Simulation summary

DFT (LDA) run on tetragonal AsO10SbTa2 [P-4] finished: orientationally averaged electronic relative permittivity εr,∞ = 4.623, long-wavelength refractive index n∞ averaged over polarisation directions = 2.150, signed birefringence (nε − nω) = 0.035
r2SCAN+D3(BJ)-ATM run on tetragonal Al2SnSe (aluminum tin selenide) [I-42d], (110) plane strained biaxially by +3% (remark: doubtful) finished: orientationally averaged electronic relative permittivity εr,∞ = 11.39, long-wavelength refractive index n∞ averaged over polarisation directions = 3.375
hybrid DFT (HSE06) run on V5Pt [Cmmm] finished: theoretical VBM–CBM gap = 0.00 eV
hybrid DFT (HSE06) run on B1 NZr, (111) plane strained biaxially by -2.4% finished: volume = 11.5 A^3/atom; vs experimental value: unstrained NZr (Fm-3m): volume 11.99 Å³/atom (diffraction)